Calculated properties

crystal & space group & case & theory & remark & result & observed \\
\hline
β-NiAl & - & +0.8% biaxial strain in the (110) plane & PET-MAD-S 1.6 (machine-learned potential) & - & energy relative to the unstrained cell 1.420 meV/atom; mean in-plane stress, positive in tension 2.411 GPa & - \\
trigonal Na₂AgI₃ & P-3m1 & - & MACE-MPA-0 (machine-learned potential) & - & bulk modulus 20 GPa & - \\
orthorhombic Mn₂Fe₃Pt₄Ni₃ & Amm2 & -3% uniaxial strain along [001] & DFT (PBE) & - & lattice constant a 3.772 Å; lattice constant b 16.13 Å; lattice constant c 5.210 Å; density 12.93 g/cm³; mean distance to the nearest neighbour 2.597 Å; shortest distance from Pt to its first shell of neighbours 2.601 Å & - \\
tetragonal InCrCN & P4/mmm & on the lattice of InTiCN & DFT (PBE) & - & calculated band gap 0.00 eV & - \\
tetragonal HfGeO₄ & I4₁/a & - & DFT (r2SCAN) & - & shear modulus (Hill average) 104.6 GPa; Young's modulus (Hill average) 273.7 GPa; elastic constant C11 443.2 GPa; elastic constant C12 183.0 GPa; elastic constant C13 144.4 GPa & - \\
orthorhombic Ti₄CoAl₇ & Imm2 & -1.5% biaxial strain in the (001) plane & SevenNet-l3i5 (machine-learned potential) & - & volume 15.2 Å³/atom & - \\
orthorhombic Hg₃Cd₃STe₅ & Pmmm & at 3 GPa & DFT (r2SCAN) & - & density of states within about 0.4 eV of the Fermi level 0.299 states/eV per atom & - \\
LiTaO3 & Pnma & - & MACE-MPA-0 (machine-learned potential) & - & volume 10.9 Å³/atom & LiTaO3 (R3c): volume 10.56 Å³/atom (diffraction) \\
trigonal AuCdSn₂ & P-3m1 & - & DFT (PBE) & doubtful & energy relative to the P-6m2 order with 50% unlike pairs -44.38 meV/atom & - \\
ZnGeN2 & R-3m & +0.5% biaxial strain in the (10-10) plane & PET-OMAD-S (machine-learned potential) & - & volume 9.5 Å³/atom & unstrained ZnGeN2 (Pna21): volume 11.40 Å³/atom (diffraction) \\
monoclinic HfTiN₂ & C2/m & +3% biaxial strain in the (100) plane & MACE-MPA-0 (machine-learned potential) & - & volume 11.1 Å³/atom & - \\
tetragonal In₅GaBi₆ & P-4m2 & - & DFT (PBEsol) & - & formation energy -0.01 eV/atom & - \\
HfZr3Se8 & Pmm2 & - & DFT (PBE) & - & calculated smallest direct gap 0.459 eV & - \\
cubic YCd₃ & Fm-3m & at 2 GPa & DFT-LDA & - & calculated band gap 0.00 eV & - \\
monoclinic Ni₈GeSi₇ & Pm & - & SevenNet-0 (machine-learned potential) & - & volume 12.4 Å³/atom & - \\
rock-salt CsCl & Fm-3m & - & DFT-LDA & - & mean electron effective mass 0.38 m_e & - \\
orthorhombic TiNbSe₄ & Cmmm & - & DFT (PBEsol) & - & density 5.673 g/cm³; mean distance to the nearest neighbour 2.497 Å; lattice constant a 8.761 Å; lattice constant b 8.875 Å; lattice constant c 3.439 Å; mean distance from the Se site to its 3 nearest neighbours 2.531 Å & - \\
tetragonal Hf₂Nb₂CrN₅ & I4/mmm & +1.2% biaxial strain in the (001) plane & DFT (r2SCAN) & - & net magnetic moment 0.22 μB/atom & - \\
orthorhombic TaNbRu₂ & Pmmm & - & DFT (PBE) & - & density of states within about 0.2 eV of the Fermi level 1.106 states/eV per atom; mean Fermi velocity 4.021 10⁵ m/s & - \\
cubic Sr₂HfTiO₆ & Fm-3m & +0.8% biaxial strain in the (001) plane & DFT (PBEsol) & - & hole mass (harmonic mean over directions) 1.192 m_e; energy relative to the unstrained cell 1.809 meV/atom; mean in-plane stress, positive in tension 3.061 GPa & - \\
tetragonal In₂MnSnTe₄ & I-42m & -1.6% biaxial strain in the (001) plane & DFT (PBEsol) & - & strain normal to the (001) plane 1.344 % & - \\
Pt & - & - & EAM (force field) & - & shear modulus (Hill average) 62.09 GPa; Young's modulus (Hill average) 173.5 GPa; elastic constant C11 341.7 GPa; elastic constant C12 249.9 GPa; elastic constant C44 76.03 GPa & shear modulus 64 GPa (fcc), Young's modulus 169 GPa (polycrystal, 293 K, annealed at 700 °C, dynamic), C11 346.7 GPa (cubic, single crystal), C12 250.7 GPa (single crystal, 300 K), C44 76.5 GPa (single crystal, 300 K) \\
rhombohedral K₂TaNbO₆ & R3m & +0.75% biaxial strain in the (0001) plane & DFT (PBE) & - & lattice constant a 5.758 Å; lattice constant c 13.99 Å; density 5.558 g/cm³; mean distance to the nearest neighbour 2.096 Å; shortest distance from O to its first shell of neighbours 1.920 Å; longest distance from O to its first shell of neighbours 2.147 Å & - \\
YSc2GaN4 & P4/mmm & - & DFT-LDA & - & volume 11.5 Å³/atom & - \\